DFT results

With HSEsol, we obtain for RbLiRuF<sub>6</sub> (space group P312) a calculated band gap of 2.45 eV.
With HSEsol, we obtain for Fe<sub>5</sub>Co<sub>3</sub>PtNi(110) surface (space group P4mm) (t<sub>film</sub> = 3.8 Å) a calculated band gap of 0.00 eV.
With HSE06, we obtain for Pd<sub>4</sub>Ni<sub>2</sub>Ge<sub>2</sub>Si(010) surface (space group Amm2) (t<sub>film</sub> = 5.4 Å) a calculated band gap of 0.00 eV.
With r2SCAN+SOC, we obtain for BaY<sub>3</sub>Ru(001) surface (space group Pmma) (t<sub>film</sub> = 19.9 Å) a calculated band gap of 0.00 eV.
Calculations on BaSrPdGa(11-20) surface (space group R3m) (t<sub>film</sub> = 8.9 Å) with N12-SX yield a calculated band gap of 0.00 eV.
With HISS, we obtain for ordered Cd<sub>0.5</sub>Hg<sub>0.5</sub>Se(010) surface (space group Cm) (t<sub>film</sub> = 8.7 Å) a calculated band gap of 1.95 eV.
Calculations on Co<sub>6</sub>Ni<sub>3</sub>Cu(010) surface (space group Amm2) (t<sub>film</sub> = 12.3 Å) with r2SCAN yield a calculated band gap of 0.00 eV.
With r2SCAN, we obtain for HfTa<sub>2</sub>Nb<sub>2</sub>C<sub>5</sub>(001) surface (space group C2/m) (t<sub>film</sub> = 10.0 Å) a calculated band gap of 0.00 eV.
With PBEsol, we obtain for the (110) surface of α-PbO2-type SnO2 (space group Pbcn) (7.3 Å film) a calculated band gap of 1.44 eV. Measurements on SnO2 (Pbcn) find a band gap of 3.74 eV (film, optical transmission).
Calculations on filled β-Mn-type Mo<sub>3</sub>Pd<sub>2</sub>N(001) surface (t<sub>film</sub> = 5.1 Å) with PBEsol yield a calculated band gap of 0.00 eV.
With MS-B86bl, we obtain for TaAlSi (space group P3<sub>2</sub>12) a calculated band gap of 0.00 eV.
With HSE06, we obtain for titanium digermanide (space group P6<sub>2</sub>22) a calculated band gap of 0.00 eV. Experiment gives TiGe2 (Fddd) a band gap of 0 eV (metallic, no gap).
With HSE12s, we obtain for the (001) surface of BaPtAl2 (space group Cmcm) (14.6 Å film) a calculated band gap of 0.00 eV.
With HISS, we obtain for Ru2NiCu5 (space group P3m1) a calculated band gap of 0.00 eV.
Calculations on the (010) surface of FeCo3Pt (space group P21/m) (5.4 Å film) with r2SCAN yield a calculated band gap of 0.00 eV.
Calculations on PtPd<sub>5</sub>Cu<sub>6</sub>(010) surface (space group Cmmm) (t<sub>film</sub> = 18.9 Å) with r2SCAN yield a calculated band gap of 0.00 eV.
With HSE06, we obtain for a thin film exposing the (010) face of FeCoSi (thickness ~7 Å, Hf replacing the outermost Co atoms) a calculated band gap of 0.00 eV.
With HSE06, we obtain for the (11-20) surface of ZrTa2SiC4 (space group P3m1) (8.4 Å film) a calculated band gap of 0.00 eV.
Calculations on VW<sub>2</sub>Cr<sub>3</sub> (space group P4/mmm) with HISS yield a calculated band gap of 0.00 eV.
With optB88-vdW, we obtain for InGa<sub>2</sub>P<sub>2</sub>As (space group Imm2) a calculated band gap of 0.54 eV.
With PBEsol+SOC, we obtain for RuIr<sub>2</sub>Co<sub>2</sub> (space group P-3m1) a calculated band gap of 0.00 eV.
Calculations on the (110) surface of WMoSi2 (space group P4mm) (8.9 Å film) with HSE06 yield a calculated band gap of 0.00 eV.
With LDA, we obtain for a 2D sheet of Bi<sub>2</sub>S<sub>2</sub>Te (space group R-3m) (3 layers thick) a calculated band gap of 1.16 eV.
With LDA, we obtain for K<sub>3</sub>InBr<sub>4</sub> (space group I4/mmm) a calculated band gap of 2.40 eV.
With N12, we obtain for a thin film exposing the (110) face of Pd<sub>2</sub>Au<sub>8</sub>Ag (film thickness ~8 Å, plane indexed on the ordered lattice, Hg replacing the outermost Au atoms) a calculated band gap of 0.00 eV.
With HSE06, we obtain for a thin film exposing the (001) face of CaPdIn<sub>2</sub> (thickness ~8 Å, Cd replacing the outermost In atoms) a calculated band gap of 0.00 eV.
With HSE06, we obtain for Fe<sub>5</sub>Co<sub>3</sub>PdNi(110) surface (space group P4mm) (t<sub>film</sub> = 5.7 Å) a calculated band gap of 0.00 eV.
With HSE06, we obtain for Sc<sub>5</sub>RhPd<sub>4</sub>(101) surface (space group P4/mmm) (t<sub>film</sub> = 12.8 Å) a calculated band gap of 0.00 eV.
With MS-PBEl, we obtain for Cu4Zn4Al (space group I4/mmm) a calculated band gap of 0.00 eV.
With HSE06, we obtain for CaZr<sub>2</sub>Ir<sub>2</sub> (space group Fmmm) a calculated band gap of 0.00 eV.
Calculations on Pt<sub>6</sub>Cu<sub>8</sub>SnPb (space group P-1) with HSE06 yield a calculated band gap of 0.00 eV.
With HSE06, we obtain for ordered Cs<sub>0.5</sub>Rb<sub>0.5</sub>BrF (space group I4mm) a calculated band gap of 3.80 eV.